CaIn2As2 (P63/mmc): theory against experiment

Lattice constant a: calculated: DFT (r2SCAN) 4.177 Å; DFT (PBE) 4.218 Å | expt.: 4.148 Å (hexagonal EuIn2P2 type, single crystal, 200 K, single-crystal X-ray diffraction)
Lattice constant c: calculated: DFT (r2SCAN) 17.81 Å; DFT (PBE) 17.88 Å | expt.: 17.726 Å (hexagonal EuIn2P2 type, single crystal, 200 K, single-crystal X-ray diffraction)